Calculated properties

Formula & Space group & System & Method & Remark & Result & lab value \\
\hline
InSbO4 & P2/c & no spin & DFT-r2SCAN & - & mean atomic volume 12 A^3/atom & - \\
Ag$_8$Zn$_4$Sc$_3$MoF$_{28}$ & Pm & - & DFT-HSE06 & - & calculated energy band gap 2.3 eV & - \\
Mg2VO3 & P-3m1 & start: r²SCAN & G₀W₀@r2SCAN & - & r2SCAN+G0W0 band gap 2.88 eV; smallest direct QP gap between same-spin bands from single-shot GW on r2SCAN 3.14 eV; spin splitting of the conduction band edge (r2SCAN+G0W0) 0.00 eV; valence band edge spin splitting (G0W0 on r2SCAN) 0.00 eV & - \\
SrSnO2 & Pmmn & - & G₀W₀@r2SCAN & - & calculated G₀W₀ gap 2.43 eV & - \\
Zr$_{15}$N$_{16}$ & P$\bar{1}$ & neutral V$_{N}$ & DFT-r2SCAN & - & net magnetic moment of the vacancy supercell relative to the pristine supercell 0.00 μB & - \\
ordered Mg$_{0.8}$Zn$_{0.2}$Se & R3m & Na$_{Zn}$ & the study of a defect (r2SCAN+rVV10, against HSE06's band edges, with one trapped carrier's self-interaction removed) & - & ΔH$_f$ of the defect at E$_F$ = E$_{VBM}$ + E$_g$/2 in its most favorable growth limit 0.33 eV & - \\
Mn3SnC & Pm-3m & - & DFT-r2SCAN & - & minimum swap energy ΔE$_{swap}$ over pairs of unlike atoms 3.12 eV & - \\
MnSb$_2$O$_6$ & P321 & - & DFT-HSE06 & - & calculated minimum direct band gap 2.28 eV; crystallographic density D$_x$ 6.16 g/cm3; energy relative to competing phases -32 meV/atom & MnSb2O6 (P321): band gap 1.78 eV (nanostructure, photoacoustic spectroscopy) \\
(11$\bar{3}$)-oriented SrRh$_3$Sb$_2$ surface & C2/m & - & DFT-PBEsol & - & work function 4.0 eV & - \\
(110)-oriented LiNi$_4$Al$_3$ surface & P4/mmm & no spin & DFT-r2SCAN & - & surface energy 1.7 J/m² & - \\
Y$_4$P$_3$S & I4/mmm & - & DFT-r2SCAN & - & ΔE$_f$ -2.0 eV/atom & - \\
chalcopyrite LiGaTe2 & I-42d & (110) surface & DFT-r2SCAN & - & CH$_4$ adsorption energy ΔE$_{ads}$ in the molecular state from r2SCAN -0.12 eV & - \\
AgZn$_2$BO$_4$ & I$\bar{4}$2m & - & DFT-r2SCAN & - & high-frequency dielectric constant ε$_∞$ (r2SCAN) 4.29 & - \\
(111)-oriented LiMgAs surface & F$\bar{4}$3m & - & r2SCAN+rVV10 & may be polar & surface energy 0.8 J/m² & - \\
La$_2$Sc$_2$O & P4/mmm & - & r2SCAN+rVV10 & - & bulk modulus B 63 GPa & - \\
Ca$_4$AuZn$_3$ & Pmm2 & - & DFT-r2SCAN & - & bulk modulus B 39 GPa & - \\
(312)-oriented CdSnBi$_2$ surface & I$\bar{4}$2d & - & DFT-r2SCAN & - & surface energy 0.4 J/m² & - \\
(001)-oriented Li$_2$NiOF$_2$ surface & I4/mmm & - & HSE06, as a correction to r2SCAN+rVV10 & - & HSE06 ionization potential 5.24 eV; depth of the HSE06 conduction band edge below the vacuum level at the most stable surface 0.57 eV & - \\
theta-CuAl$_2$ & - & F$_{i}$ & DFT-r2SCAN & - & E$_b$ of one added F atom 3.25 eV; change in cell volume induced by one extra fluorine atom 12.7 Å³; change in total magnetization of the cell upon insertion of one F atom 0.00 μB & - \\
TaW$_2$B$_4$ & Immm & - & DFT-PBEsol & - & rigidity modulus 217 GPa; elastic modulus 538 GPa & - \\
(110)-oriented tetragonal TaNi$_3$ surface & - & no spin & DFT-r2SCAN & - & work function 4.6 eV & - \\
Hg$_2$GeTe$_4$ & I$\bar{4}$ & - & DFT-HSE06 & - & calculated energy band gap 0.8 eV & band gap 0.4 eV (polycrystal, Goldsmid-Sharp estimate from the measured Seebeck maximum) \\
NaBi$_3$Se$_5$ & C2/m & - & HSE06 with spin-orbit coupling & - & offset of the lowest direct bandgap above the fundamental bandgap (HSE06 hybrid functional with spin–orbit interaction) 0.03 eV; HSE06 energy gap without minus with spin-orbit interaction 0.72 eV & - \\
BiAsS$_3$ & Pnma & - & r2SCAN+rVV10 & without LO-TO splitting & top zone-centre optical mode 366 cm⁻¹ & - \\
TlCuHf2Se5 & Cmcm & (010) surface & r2SCAN+rVV10 & - & ionisation energy 4.5 eV & - \\
(100)-oriented K$_2$CuP surface & Cmcm & - & the study of adsorption in HSE06+D4 (starting from r2SCAN's structures) & at this coverage & ΔE_H* (HSE06+D4) -0.03 eV & - \\
Ca$_5$Al$_2$Sb$_6$ & Pbam & - & r2SCAN+rVV10 & - & mean atomic volume 29 A^3/atom & - \\
(210)-oriented HfMoGe surface & Pnma & - & DFT-PBEsol & - & surface energy 2.1 J/m² & - \\
Ca2MoO5 & C2 & interstitial S & the study of a defect in HSE06 (with r2SCAN's lattice and size correction) & - & HSE06 donor charge transition level below the conduction band minimum 2.20 eV; HSE06 defect acceptor level above the VBM 3.70 eV; HSE06 depth of the defect's deepest level from the nearer band edge 2.20 eV & - \\
CdAlSbTe & R3m & - & HSEsol & - & calculated energy band gap 1.8 eV & - \\
Ho$_3$GaS$_6$ & Cmc2$_1$ & - & DFT-r2SCAN & - & ΔE$_f$ -2.0 eV/atom & - \\
Sr$_4$Mg$_3$Au & P4/mmm & - & DFT-r2SCAN & - & ΔE$_f$ -0.2 eV/atom & - \\